{"compound": "InAl2 intermetallic", "space_group": "P-3m1", "method": "SevenNet-l3i5 (machine-learned potential)", "remark": "doubtful: it relaxed to a cell whose proportions differ from the given one's by over 8%", "E_form [eV/atom]": 0.1}
{"compound": "WO3", "space_group": "P4/nmm", "method": "rev-vdW-DF2", "C33 [GPa]": 206.1, "C44 [GPa]": 60.71}
{"compound": "CsCl-type FeTi", "method": "WC", "average Fermi velocity [10⁵ m/s]": 4.399}
{"compound": "SnPbSeTe", "space_group": "Pmn21", "method": "rev-vdW-DF2", "remark": "doubtful: the k-points may have missed a band edge, or a crossing of bands", "electron effective mass m* [m_e]": 0.17}
{"compound": "alpha-anhydrous beryllium sulfate", "system": "P = 6 GPa", "method": "revPBE", "calculated smallest direct gap [eV]": 7.947}
{"compound": "NiAs-type molybdenum mononitride", "space_group": "P63/mmc", "system": "uniaxial [0001] strain of +1%, laterally clamped", "method": "MACE-MPA-0 (machine-learned potential)", "remark": "without LO-TO splitting", "ω_max(Γ) [cm⁻¹]": 361}
{"compound": "Sn5MgS6 (tin magnesium sulfide)", "space_group": "P4mm", "method": "DFT-LDA", "E_form [eV/atom]": -0.5}
{"compound": "Sc2InAlN4 (scandium indium aluminum nitride)", "space_group": "R3m", "method": "GGA-PBE", "calculated energy band gap [eV]": 1.0}
{"compound": "Nb3AsP2", "space_group": "Cm", "system": "50% unlike-species pairs, Cm ordering", "method": "SevenNet-0 (machine-learned potential)", "mean atomic volume [Å³/atom]": 17}
{"compound": "PtTa4C4Sn", "space_group": "P3m1", "system": "P = 1.5 GPa", "method": "GGA-PBEsol", "average DOS within approximately ±0.2 eV of the Fermi level [states/eV per atom]": 0.583}
{"compound": "CoCuAl3 intermetallic", "space_group": "I4mm", "system": "(001) plane strained biaxially by +1%", "method": "GGA-PBEsol", "unit-cell parameter a [Å]": 2.868, "lattice parameter c [Å]": 15.80, "calculated density [g/cc]": 5.199, "avg. NN distance r_NN [Å]": 2.497, "smallest first-neighbour distance of cobalt [Å]": 2.452, "distance from cobalt to the furthest atom in its first coordination sphere [Å]": 2.455}
{"compound": "chalcopyrite magnesium silicon nitride", "space_group": "I-42d", "system": "-3.6% biaxial strain in (001), no Poisson relaxation", "method": "HSE06@PBE", "calculated smallest direct gap [eV]": 5.096, "expt.": "MgSiN2 (Pna21): smallest direct gap 6.35 eV (film, optical transmittance)"}
{"compound": "Co2ZrSi2", "space_group": "I4/mmm", "method": "SevenNet-l3i5 (machine-learned potential)", "mean atomic volume [Å³/atom]": 14}
{"compound": "In6AlSb7 (indium aluminum antimonide)", "space_group": "R3", "method": "GGA-PBE", "unit-cell parameter a [Å]": 12.30, "lattice parameter c [Å]": 11.39, "calculated density [g/cc]": 5.237, "avg. NN distance r_NN [Å]": 2.810, "smallest first-neighbour distance of aluminum [Å]": 2.714, "distance from aluminum to the furthest atom in its first coordination sphere [Å]": 2.718}
{"compound": "Nb2WMo2 intermetallic", "space_group": "R-3m", "system": "(0001) plane strained biaxially by -1%", "method": "r²SCAN", "mean atomic volume [Å³/atom]": 16}
{"compound": "Sn3S2Se", "space_group": "C2/c", "method": "GGA-PBEsol", "E_form [eV/atom]": -0.5}
{"compound": "HfVN2 (hafnium vanadium nitride)", "space_group": "P4/mmm", "system": "ε_[100] = -1.2%, uniaxial", "method": "MACE-MPA-0 (machine-learned potential)", "remark": "not the ground state", "mean atomic volume [Å³/atom]": 10}
{"compound": "RuAg", "space_group": "P4/mmm", "method": "GGA-PBEsol", "remark": "doubtful", "magnetic moment per atom [μ_B/atom]": 0.1}
{"compound": "Co2Pt2PdNi intermetallic", "space_group": "C2/m", "system": "+1% biaxial strain in (001), no Poisson relaxation", "method": "WC", "average DOS within approximately ±0.2 eV of the Fermi level [states/eV per atom]": 1.132, "electron spin polarization in an energy window around E_F [%]": -60.08, "highest spin magnetic moment among all atomic sites [μ_B]": 1.988}
{"compound": "Pb2SbVO6", "space_group": "Pmm2", "method": "GGA-PBEsol", "mean atomic volume [Å³/atom]": 14}
{"compound": "W2TeO9", "space_group": "Cm", "method": "GGA-PBE", "mean atomic volume [Å³/atom]": 15}
{"compound": "Mg2SnGeN4", "space_group": "Pc", "method": "PET-OMat-S (machine-learned potential)", "mean atomic volume [Å³/atom]": 13}
{"compound": "Ta2NbCN2", "space_group": "Imm2", "method": "GGA-PBE", "unit-cell parameter a [Å]": 5.871, "b lattice parameter [Å]": 9.232, "lattice parameter c [Å]": 5.223, "calculated density [g/cc]": 11.61, "avg. NN distance r_NN [Å]": 2.100, "smallest first-neighbour distance of carbon [Å]": 2.085}
{"compound": "K2AuBiI6 (potassium gold bismuth iodide)", "space_group": "Fm-3m", "method": "GGA-PBEsol", "calculated density [g/cc]": 4.981, "avg. NN distance r_NN [Å]": 3.156, "unit-cell parameter a [Å]": 11.84, "Au-site bond length averaged over the 6 nearest neighbours [Å]": 2.877}